Calculated properties

crystal	space group	system	theory	remark	result	measured
C6H9AlF3NO	P21/c, No. 14	-	SevenNet-l3i5+D3(BJ) (machine-learned potential)	-	formation energy per atom -0.84 eV atom⁻¹	-
Al5Co2CuPtRu	Cm, No. 8	-	r2SCAN meta-GGA	-	minimum first-shell distance around Al 2.345 angstrom; maximum distance from Al to its first-shell neighbors 3.060 angstrom	-
MnFe2Ni	P4/mmm	-	AM05	doubtful	electronic density of states near the Fermi level (within about 0.2 eV) 1.093 states/eV per atom; ⟨v_F⟩ 3.049 10⁵ m/s; near-E_F spin polarization 7.27 %; maximum site-projected spin moment 1.778 μ_B	-
alpha-CTa2	-	-1.5% (11-20) biaxial strain	r2SCAN meta-GGA	-	volume per atom 13.6 Å^3/atom	unstrained CTa2 (P-3m1): volume = 13.77 Å³/atom (293 K, diffraction)